{"formula": "AgGaO2", "sg": "I-42d", "case": "-1.2% uniaxial strain along [110]", "xc": "r²SCAN", "volume per atom [Å3/atom]": 13.5, "experimental value": "unstrained AgGaO2 (Pna21): volume = 13.59 Å³/atom (293 K, diffraction)"}
{"formula": "KAgZn3O4", "sg": "#8", "xc": "r²SCAN+rVV10", "formation enthalpy [eV atom⁻¹]": -1.34}